Simulation summary

| crystal | space group | case | method | remark | theoretical lowest direct bandgap [eV] | measured |
|---|---|---|---|---|---|---|
| orthorhombic CsI3 (caesium triiodide) | Pnma, No. 62 | (001) surface plane, 5.2-Å-thick slab | HSE06 | - | 3.053 | bulk CsI3 (Pnma): band gap 1.79 eV (single crystal) |
| tetragonal ScTaO4 (scandium orthotantalate) | I-4m2, No. 119 | - | PBEsol | - | 2.962 | - |
| Pb5S3Se2 | R-3m | - | LDA | - | 0.261 | - |
| orthorhombic zinc germanium dinitride (100) | - | 13.6-Å-thick slab | HSE06@PBE | - | 2.417 | bulk ZnGeN2 (Pna21): band gap 3.4 eV (photoluminescence) |
| hexagonal BN (boron nitride) | P-6m2, No. 187 | 2D sheet, 1 layer thick | PBEsol | - | 4.552 | BN (hexagonal (layered), P63/mmc): smallest direct gap 6.42 eV (film, 300 K, photocurrent excitation spectroscopy) |
| orthorhombic Ta2O5 (tantalum(V) oxide) | Cmmm, No. 65 | (010) surface plane, 6.5-Å-thick slab | PBE | - | 2.850 | bulk Ta2O5 (Amm2): band gap 4.0 eV (powder, diffuse reflectance) |
| monoclinic BaPI (010) | Cc, No. 9 | 12.7-Å-thick slab | revPBE+D3(BJ) | doubtful: the gap is so narrow that the bands may be crossed or inverted | 0.208 | - |
| hexagonal diamond (carbon) | - | (10-10) surface plane, H-capped slab of thickness 8.7 Å | PBEsol | - | 2.181 | bulk C (diamond, Fd-3m): smallest direct gap 7.3 eV (Γ25'v to Γ15c) |
| SnSSe | P2/m | sheet, 2 layers | PBE0 | - | 2.366 | - |
| monoclinic As2Se3 (arsenic(III) selenide) | P2_1/c, No. 14 | 2D sheet, 1 layer thick | HSE06@PBE | - | 2.442 | bulk As2Se3 (phase not stated): smallest direct gap 2.0 eV (single crystal, 300 K, optical absorption) |
| α-MoO3 | Pnma | - | PBE | - | 2.594 | MoO3 (orthorhombic alpha-MoO3, Pnma): smallest direct gap 3.2 eV (nanostructure, diffuse reflectance spectroscopy) |
| wurtzite aluminium antimonide | - | - | PBE | - | 0.930 | AlSb (F-43m): smallest direct gap 2.22 eV (single crystal, 300 K, p-type, electroreflectance) |
| rock salt baria (001) | Fm-3m, No. 225 | 8.4-Å-thick slab | r2SCAN | - | 2.532 | bulk BaO (NaCl type, Fm-3m): smallest direct gap 3.98 eV (single crystal, 2 K, direct gap at X point) |
| B1 muriate of potash (001) | - | 9.3-Å-thick slab | PBE0@PBE | - | 6.984 | bulk KCl (Fm-3m): band gap 8.4 eV (direct) |
| SnPtTe4 | - | (110) film, about 11 Å thick ({100} on the underlying cubic axes), with Ti for the outermost Pt | HSE06 | - | 1.016 | - |
| hexagonal KSrCO3F (11-20) | P-6m2, No. 187 | 7.8-Å-thick slab | r2SCAN+D3(BJ)-ATM | - | 4.229 | bulk KSrCO3F (P-6m2): optical gap 6.36 eV (single crystal, UV transmission cut-off wavelength) |
| Ga4AlP5 | Imm2 | (100) surface, 7.8 Å film | HSE06@PBE | - | 2.029 | - |
| rutile-type zirconium oxide (100) | - | 9.7-Å-thick slab | HSE06 | - | 5.593 | bulk ZrO2 (monoclinic, P21/c): smallest direct gap 5.3 eV (electron energy loss spectroscopy) |
| Cd2HgSSe2 | Imm2 | (100) surface, 8.5 Å film | PBE+D3 | - | 1.163 | - |
| α-HgI2 | P42/nmc | sheet, 5 layers | PBE+D3(BJ) | - | 1.151 | bulk HgI2 (P42/nmc): band gap 2.13 eV (300 K) |
| scheelite-type zirconium orthogermanate (001) | - | 13.2-Å-thick slab | GLLB-SC | - | 6.871 | - |
| trigonal Hf3ZrS4Se4 | P3m1, No. 156 | 2D sheet, 2-layer | PBE+D3(BJ) | - | 0.604 | - |
| rock salt magnesium monoxide (110) | - | 8.8-Å-thick slab | PW91 | - | 2.075 | bulk MgO (magnesia, Fm-3m): band gap 7.8 eV |
| tetragonal NaZnAs (100) | P4/nmm, No. 129 | 10.3-Å-thick slab | HSE06@PBE | - | 0.822 | - |